Compound; Space group; System; lab value; Functional; Remark; Result
antifluorite Li2Te; -; -1.2% uniaxial strain along [111]; -; PBE+D3; doubtful; "reciprocal of the direction-averaged inverse hole effective mass 0.370 m_0; strain energy 0.919 meV atom⁻¹; stress along the uniaxial loading direction (positive for tension) -1.442 GPa"
anti-CdI2-type Ta2C; -; -2.4% biaxial strain in the (0001) plane; "unstrained Ta2C (Mo2C type, pseudohexagonal, P-3m1): a = 3.104, c = 4.941 Å; unstrained Ta2C (P-3m1): density = 15 g/cm³"; PBEsol; -; "lattice parameter a 3.021 angstrom; lattice parameter c 4.992 angstrom; mass per unit volume 15.74 g/cm3; mean nearest-neighbour distance 2.157 angstrom; distance from carbon to the closest atom in its first coordination shell 2.157 angstrom; maximum first-shell C–neighbour separation r_max 2.157 angstrom"
LaScO3; P-6m2; -; -; PBEsol; -; "C13 51.87 GPa; C33 343.6 GPa; C44 23.90 GPa; ν_VRH 0.355; longitudinal wave velocity of the polycrystalline aggregate 6.286 km/s; polycrystalline transverse sound velocity 2.980 km/s"
cubic Ag3Rh; Pm-3m; -; -; rSCAN; doubtful: it includes the strain energy of another functional's geometry; ΔH_mix from the Fm-3m end members Rh and Ag 215.1 meV atom⁻¹
cubic BaF2; Fm-3m; -; bulk modulus = 57 GPa (cubic, 293 K, polycrystal average from single-crystal data); PBEsol; -; B0 63 GPa
tetragonal ScInN2; P-4m2; -; -; PBEsol; -; Debye temperature from elastic constants 394.6 K
ZnTe; -; -; a = 6.101 Å, density = 5.636 g/cm³ (300 K); PBEsol; -; "lattice parameter a 6.068 angstrom; mass per unit volume 5.737 g/cm3; mean nearest-neighbour distance 2.628 angstrom; average nearest-neighbor distance around Te (CN = 4) 2.628 angstrom"
hexagonal H2CdO2; -; -; -; GW (G0W0 from PBE); -; calculated lowest direct bandgap 3.829 eV
orthorhombic ScGa2YN4; Cmmm; -; -; MACE-MPA-0 (machine-learned potential); -; mean atomic volume 11.8 Å³ per atom
trigonal HgZn2S2Te; P3m1; -; -; PET-OMAD-S (machine-learned potential); -; B0 59 GPa
rhombohedral LuInO3; R-3c; -; -; r2SCAN; -; formation energy -2.69 eV atom⁻¹
rorisite (CaFCl); -; +3% biaxial strain in the (001) plane, other dimensions held; -; LDA; -; electron effective mass 0.67 m_0
zinc-blende AlAs; F-43m; -1.6% biaxial strain in the (110) plane; unstrained AlAs (zincblende, F-43m): smallest direct gap = 3.02 eV (300 K, earlier measurement quoted from literature); WC; -; calculated lowest direct bandgap 1.967 eV
cubic In4AsN3; P-43m; -; -; PBEsol; -; mean atomic volume 18.2 Å³ per atom
cubic AgCuSn; F-43m; -; -; revPBE; -; "electronic density of states near the Fermi level (within about 0.2 eV) 0.374 states/eV per atom; ⟨vF⟩ 11.13 10⁵ m/s"
Os; P63/mmc; -0.8% biaxial strain in the (0001) plane; -; SevenNet-0 (machine-learned potential); -; "strain energy 1.663 meV atom⁻¹; direction-averaged in-plane stress σip (positive for tension) -2.109 GPa"